Calculations on ZrMoC2 [R3m] with CHGNet 0.3.0 (machine-learned potential) yield a volume per atom of 14.6 Å³ per atom.
With rVV10, we obtain for Nb₃Te₂ [I4/mmm, No. 139] (biaxially strained by +1% in the (001) plane) a volume per atom of 23.7 Å³ per atom.
With TM, we obtain for CaB₂GeO₆ [R-3, No. 148] a volume per atom of 10.1 Å³ per atom.
When Mg2SiO4 (Pnma) is measured, the volume is 10.34 Å³/atom (diffraction). Calculations on Mg₂SiO₄ (dimagnesium silicate) [P-3m1, No. 164] with PET-OMAD-S (machine-learned potential) yield a volume per atom of 10.5 Å³ per atom.
As measured, CuInSe2 (I-42d) has a volume of 24.24 Å³/atom (diffraction). With r²SCAN+SOC, we obtain for CuInSe₂ (copper indium selenide) [P3m1, No. 156] a volume per atom of 24.6 Å³ per atom.
With HISS+SOC, we obtain for Na₂HfSeO₆ [R-3, No. 148] a volume per atom of 10.7 Å³ per atom.
Calculations on GaB₄N₃P₂ [Imm2, No. 44] with GFN1-xTB (tight binding) yield a volume per atom of 9.7 Å³ per atom.
Calculations on Mg₂SSe [P-4m2, No. 115] with DFT (LDA) yield a volume per atom of 23.9 Å³ per atom.
Calculations on Zr₂S [P-3m1, No. 164] with vdW-DF-cx yield a volume per atom of 19.9 Å³ per atom.
With DFT-r2SCAN, we obtain for LaAl [P6₃/mmc, No. 194] a volume per atom of 26.6 Å³ per atom.
Calculations on RbNaHgF₆ [P312, No. 149] with DFT (LDA) yield a volume per atom of 17.4 Å³ per atom.
With HISS, we obtain for NbWRu6Si4 [I4/mmm] (-1% uniaxial strain along [001]) a volume per atom of 12.9 Å³ per atom.
With DFT-r2SCAN, we obtain for BaAl₂ZrO₆ [P-3m1, No. 164] a volume per atom of 12.8 Å³ per atom.
With DFT-r2SCAN, we obtain for Ir₂CuZn [P4mm, No. 99] (ε_[100] = -1.5%, uniaxial) a volume per atom of 13.4 Å³ per atom.
Calculations on Mg₂Zn₃S₅ [I4/mmm, No. 139] with r²SCAN+D3(BJ)-ATM yield a volume per atom of 16.6 Å³ per atom.
Calculations on Sr₄ZnCdBi₄ [Cm, No. 8] (biaxially strained by +3.6% in the (001) plane) with r²SCAN+rVV10 yield a volume per atom of 35.0 Å³ per atom.